Computed values

Within RPA, on RPBE's structures, the (110) surface of B2 TiRu (Pm-3m) is found to have an E_ads(H) from the RPA of -0.93 eV.
Within DFT-r2SCAN, the (100) surface of Sr3InO (Pm-3m) is found to have a surface energy σ of 0.63 J/m2.
Within DFT-HSE06, tetragonal CrGeSbO6 (P4_2nm, #102) is found to have a calculated band gap Eg of 3.85 eV.
Fe3GaSi2 (P6/mmm) was studied in DFT-r2SCAN, where its elongation of the Wulff polyhedron equals 1.15, its flatness of the Wulff construction equals 1, its area fraction of the dominant facet family in the Wulff shape equals 40 %, its weighted surface energy of the Wulff shape equals 1.96 J/m2, its energy of formation of a 5 nm nanocrystal equals -0.001 eV atom⁻¹ and its sphericity of the equilibrium crystal shape equals 0.95.
Gallium replacing silicon (GaSi) in HP3-SiS2 was studied in r2SCAN, against HSE06's band edges, where its acceptor ionization energy ΔEA from the valence band edge equals 0.95 eV and its energy separation between the deepest defect level and the nearest band edge equals 0.95 eV.
Within r2SCAN+D4, trigonal Sb4SiTe7 (P-3m1, #164) is found to have a bulk modulus of 30 GPa.
orthorhombic Cu4Er3Si4 (Immm, #71) was studied in DFT-r2SCAN, where its enthalpy of formation equals -0.69 eV atom⁻¹.
The (012) surface of Sc2SbSe (Pmmn) was studied in r2SCAN+rVV10, where its vacuum work function equals 3.17 eV.
Within DFT-r2SCAN, CuIn2AsS2 (I-4m2) is found to have a V/N of 23.5 Å^3/atom.
Within DFT-PBEsol, Hf3C2O (C2/m) is found to have a shear modulus G of 159 GPa and an elastic modulus (E) of 389 GPa.
BaCaGdBiO6 (P-1) was studied in DFT-r2SCAN (remark: the magnetic order is undecided), where its maximum magnetic moment on an individual atom equals 6.82 μ_B, its μ0M equals 0.00 T and its lowest energy among non-FM spin configurations, referenced to FM equals 0.0 meV per magnetic atom.
Y4ZnTe3 (Cmmm) was studied in r2SCAN+rVV10, where its bulk modulus equals 62 GPa.
Within G0W0@r2SCAN, tetragonal Hg2GeSiP4 (I-4, #82) (start: r²SCAN) is found to have a smallest vertical quasi-particle gap at the G₀W₀ level with an r²SCAN reference of 1.45 eV and an offset of the smallest direct gap above the band gap in G0W0 starting from r2SCAN of 0.00 eV.
Within DFT-r2SCAN, a dilute Ba solute in Hf5ZrN5 (C2/m) is found to have an E_sol(Ba_Zr) of 5.04 eV, an E_sol(Ba_Zr) at the solubility limit of 5.04 eV and a relaxation volume of Ba on the Zr site of 15.3 Å^3.
Within r2SCAN+rVV10, Eu7GdEr8Te16 (R-3m) is found to have a bulk modulus of 56 GPa.
Within r2SCAN+U, triclinic CuCd2P2O8 (P-1, #2) is found to have a V/N of 12.6 Å^3/atom. In experiments on it, the volume is 12.51 Å³/atom (295 K, diffraction).
HfTeSe4 (P2/m) was studied in DFT-HSE06, where its calculated direct gap Eg^dir equals 1.25 eV.
Within DFT-r2SCAN, hexagonal HfAg2F6 (P-62m, #189) is found to have a D_calc of 7.57 g cm⁻³, an energy above the lowest-energy combination of other phases of 15 meV atom⁻¹ and a cohesive energy of 4.73 eV atom⁻¹.
monoclinic Ga2CaSi2O8 (C2/c, #15) was studied in DFT-r2SCAN, where its V/N equals 13.5 Å^3/atom.
Within DD-RSH-CAM with spin-orbit coupling, brownmillerite Sr2In2O5 (Ima2) is found to have a calculated DD-RSH-CAM minimum direct gap minus fundamental gap of 0.00 eV.
the orthorhombic perovskite MnCaO3(001) surface was studied in r2SCAN+U+rVV10, where its surface energy σ equals 1.64 J/m2.
monoclinic In7Cu16SbO32 (C2, #5) was studied in DFT-r2SCAN, where its V/N equals 10.3 Å^3/atom.
tetragonal GaCu4 (I4/m, #87) was studied in DFT-r2SCAN, where its D_calc equals 8.96 g cm⁻³, its cohesive energy equals 3.76 eV atom⁻¹ and its Fermi-level density of states equals 0.291 per eV per atom.
orthorhombic MoRb2O4 (Pnma, #62) was studied in DFT-HSE06, where its calculated band gap Eg equals 6.14 eV.